PET-MAD-S 1.6 (machine-learned potential) run on HfWNb2N4 (P-6m2) (remark: without LO-TO splitting) finished: highest optical phonon frequency at Γ = 667 1/cm
PBEsol run on D022 NbAl3 (remark: without LO-TO splitting) finished: highest optical phonon frequency at Γ = 361 1/cm
LDA run on tetragonal Ta2WRu (P4/mmm, tetragonal) (remark: without LO-TO splitting) finished: highest optical phonon frequency at Γ = 214 1/cm
PET-OMAD-S (machine-learned potential) run on monoclinic LaNbO4, at 12 GPa (remark: without LO-TO splitting) finished: highest optical phonon frequency at Γ = 789 1/cm [experiment: LaNbO4 (monoclinic fergusonite, C2/c) at ambient pressure: highest zone-centre phonon = 803.4 cm⁻¹ (powder, 300 K, Raman spectroscopy)]
MEAM (force field) run on rock salt NbC, +0.8% biaxial strain in the (111) plane (remark: without LO-TO splitting) finished: highest optical phonon frequency at Γ = 536 1/cm [experiment: unstrained NbC (Fm-3m): zone-centre TO phonon = 17 THz (zone-centre optical mode, TO and LO not distinguished)]
PBEsol run on HfNbN2 (P-6m2) (remark: without LO-TO splitting) finished: highest optical phonon frequency at Γ = 649 1/cm
PBEsol run on 3R-LaCuO2, at 16 GPa (remark: without LO-TO splitting) finished: highest optical phonon frequency at Γ = 736 1/cm [experiment: LaCuO2 (3-layer polytype, R-3m) at ambient pressure: highest zone-centre phonon = 652 cm⁻¹ (powder, Raman)]
PBEsol run on zinc-blende AlP (F-43m), -0.8% biaxial strain in the (110) plane (remark: without LO-TO splitting) finished: highest optical phonon frequency at Γ = 441 1/cm [experiment: unstrained AlP (sphalerite, F-43m): zone-centre TO phonon = 439 cm⁻¹ (298 K)]
PBEsol run on L12 PdCu3 (Pm-3m) (remark: without LO-TO splitting) finished: highest optical phonon frequency at Γ = 250 1/cm
PET-OMAD-S (machine-learned potential) run on CrB-type CaSi, -0.8% biaxial strain in the (001) plane (remark: without LO-TO splitting) finished: highest optical phonon frequency at Γ = 382 1/cm [experiment: CaSi (Cmcm): highest zone-centre phonon = 355.9 cm⁻¹ (film, micro-Raman at room temperature)]
PBEsol run on fluorite-type SrCl2, +3% biaxial strain in the (001) plane, other dimensions held (remark: without LO-TO splitting) finished: highest optical phonon frequency at Γ = 176 1/cm
PET-OMAD-S (machine-learned potential) run on tetragonal TiNb2Ru3 (P4/mmm, tetragonal) (remark: without LO-TO splitting) finished: highest optical phonon frequency at Γ = 290 1/cm
GFN1-xTB (tight binding) run on rock salt TiC (Fm-3m, cubic), -0.8% biaxial strain in the (110) plane (remark: without LO-TO splitting) finished: highest optical phonon frequency at Γ = 407 1/cm
PBE run on tetragonal ordered Hf0.5Zr0.5B (P4/mmm, tetragonal) (remark: without LO-TO splitting) finished: highest optical phonon frequency at Γ = 542 1/cm
PBEsol run on tetragonal LaAgSb2 (P4/nmm, tetragonal), at 4 GPa (remark: without LO-TO splitting) finished: highest optical phonon frequency at Γ = 176 1/cm [experiment: LaAgSb2 (P4/nmm) at ambient pressure: highest zone-centre phonon = 151 cm⁻¹ (single crystal, 295 K, Raman)]
PBEsol run on TiW2CN2 (P-6m2) (remark: without LO-TO splitting) finished: highest optical phonon frequency at Γ = 720 1/cm